Computed values

| compound | space group | case | method | remark | result | observed |
|---|---|---|---|---|---|---|
| tetragonal Ag1 Mg1 P1 | P4/nmm, #129 | - | HSE | - | lowest optical phonon frequency at Γ (imaginary shown as negative) 60.53 cm⁻¹ | - |
| rhombohedral As1 I6 Li2 Tl1 | R-3, #148 | - | r²SCAN | - | lowest optical phonon frequency at Γ (imaginary shown as negative) 30.90 cm⁻¹ | - |
| rhombohedral Mg4 Pd1 Pt2 Zn1 | R-3m, #166 | - | PET-OMat-S (machine-learned potential) | - | lowest optical phonon frequency at Γ (imaginary shown as negative) 62.58 cm⁻¹ | - |
| cubic Al1 Br6 Ca1 | Fm-3m, #225 | - | PET-MAD-S 1.6 (machine-learned potential) | - | lowest optical phonon frequency at Γ (imaginary shown as negative) -30.79 cm⁻¹ | - |
| TaW4MoP6 | P3m1 | - | PET-MAD-S 1.6 (machine-learned potential) | - | lowest optical phonon frequency at Γ (imaginary shown as negative) -38.64 cm⁻¹ | - |
| trigonal Cd1 S3 Se1 Zn3 | P3m1, #156 | - | WC | - | lowest optical phonon frequency at Γ (imaginary shown as negative) 29.26 cm⁻¹ | - |
| Sr3V2O8 | C2 | - | PET-OMAD-S+D3(BJ) (machine-learned potential) | - | lowest optical phonon frequency at Γ (imaginary shown as negative) -52.25 cm⁻¹ | - |
| Pd7PbSb2 | Fmmm | - | PET-OMat-S (machine-learned potential) | - | lowest optical phonon frequency at Γ (imaginary shown as negative) 54.87 cm⁻¹ | - |
| orthorhombic Ta3 W13 | Amm2, #38 | - | PET-OMAD-S (machine-learned potential) | - | lowest optical phonon frequency at Γ (imaginary shown as negative) 120.6 cm⁻¹ | - |
| cubic scandium trifluoride | Pm-3m, #221 | [110] axis strained uniaxially by -2% | GGA-PBEsol | - | lowest optical phonon frequency at Γ (imaginary shown as negative) 112.1 cm⁻¹; relative permittivity ε_r (electronic contribution, averaged over directions) 2.256; isotropically averaged refractive index n(λ → ∞) 1.502 | unstrained ScF3 (Pm-3m): refractive index 1.4 (single crystal, refractometry at 589 nm) |
| tetragonal mercury indium sulfide | I-4, #82 | - | SevenNet-0+D3(BJ) (machine-learned potential) | - | lowest optical phonon frequency at Γ (imaginary shown as negative) 48.36 cm⁻¹ | - |
| monoclinic C8H18N2O4 | C2/m, #12 | at 4.5 gigapascals | rVV10 | - | lowest optical phonon frequency at Γ (imaginary shown as negative) -93.32 cm⁻¹ | - |
| monoclinic C2H4Sb4 | P2_1/c, #14 | - | rVV10 | - | lowest optical phonon frequency at Γ (imaginary shown as negative) 18.46 cm⁻¹ | - |
| tetragonal Ge4 Li3 Ni8 Zn1 | I4/mmm, #139 | - | MACE-MPA-0 (machine-learned potential) | - | lowest optical phonon frequency at Γ (imaginary shown as negative) 49.79 cm⁻¹ | - |
| rhombohedral Br6 Cd1 Sn1 | R-3, #148 | - | PET-OMAD-S (machine-learned potential) | - | lowest optical phonon frequency at Γ (imaginary shown as negative) 42.13 cm⁻¹ | - |
| cubic Cu1 In1 Pd1 Zr1 | F-43m, #216 | - | GGA-PBEsol | - | lowest optical phonon frequency at Γ (imaginary shown as negative) 111.1 cm⁻¹ | - |
| orthorhombic Cr1 Rh5 | Cmmm, #65 | - | MACE-MPA-0 (machine-learned potential) | - | lowest optical phonon frequency at Γ (imaginary shown as negative) 132.3 cm⁻¹ | - |
| tetragonal xenon difluoride | I4/mmm, #139 | at 2 gigapascals | rVV10 | - | lowest optical phonon frequency at Γ (imaginary shown as negative) 152.0 cm⁻¹ | - |
| C4H12Br4FeP | F-43m | +2% biaxial strain in the (001) plane, other dimensions held | HSE06+D3 | - | lowest optical phonon frequency at Γ (imaginary shown as negative) 34.04 cm⁻¹ | - |
| CS14 | R-3m | at 3 GPa | rVV10 | - | lowest optical phonon frequency at Γ (imaginary shown as negative) 38.24 cm⁻¹ | - |
| monoclinic Ge1 N8 Si2 Sn3 | Cm, #8 | at 5 gigapascals | r²SCAN | - | lowest optical phonon frequency at Γ (imaginary shown as negative) 107.1 cm⁻¹; relative permittivity ε_r (electronic contribution, averaged over directions) 6.197; isotropically averaged refractive index n(λ → ∞) 2.489 | - |
| Ta2Ru4NiIr | P4/mmm | - | SevenNet-0 (machine-learned potential) | - | lowest optical phonon frequency at Γ (imaginary shown as negative) 69.50 cm⁻¹ | - |
| monoclinic Co2 Nb3 Si4 W1 | C2, #5 | - | GGA-PBEsol | - | lowest optical phonon frequency at Γ (imaginary shown as negative) 97.60 cm⁻¹ | - |
| monoclinic Ge2 Ni3 Si2 Zr1 | Pm, #6 | - | SevenNet-l3i5 (machine-learned potential) | - | lowest optical phonon frequency at Γ (imaginary shown as negative) 50.09 cm⁻¹ | - |
| triclinic C5H7N11O6 | P-1, #2 | at 1 gigapascals | rVV10 | - | lowest optical phonon frequency at Γ (imaginary shown as negative) 47.72 cm⁻¹ | - |
| monoclinic Se4 V2 Zn1 | C2/m, #12 | - | PET-OMat-S (machine-learned potential) | - | lowest optical phonon frequency at Γ (imaginary shown as negative) 51.30 cm⁻¹ | - |
| orthorhombic Ag1 H4 Tl3 | Imm2, #44 | - | PET-OMat-S (machine-learned potential) | - | lowest optical phonon frequency at Γ (imaginary shown as negative) 24.63 cm⁻¹ | - |
| monoclinic tin tetrafluoride | C2/c, #15 | at 2 gigapascals | r²SCAN+D3(BJ) | - | lowest optical phonon frequency at Γ (imaginary shown as negative) 123.4 cm⁻¹ | - |
| rhombohedral Al2 Ga3 In2 P7 | R3m, #160 | - | MACE-MPA-0 (machine-learned potential) | - | lowest optical phonon frequency at Γ (imaginary shown as negative) 38.07 cm⁻¹ | - |
| tetragonal Al5 Co2 Ta1 | I4/mmm, #139 | - | MACE-MPA-0 (machine-learned potential) | - | lowest optical phonon frequency at Γ (imaginary shown as negative) 117.9 cm⁻¹ | - |
| Y6SiGe5 | C2 | - | SevenNet-l3i5 (machine-learned potential) | - | lowest optical phonon frequency at Γ (imaginary shown as negative) 70.70 cm⁻¹ | - |
| CrPd12 | Im-3 | - | GGA-PBEsol | not the ground state | lowest optical phonon frequency at Γ (imaginary shown as negative) 77.59 cm⁻¹ | - |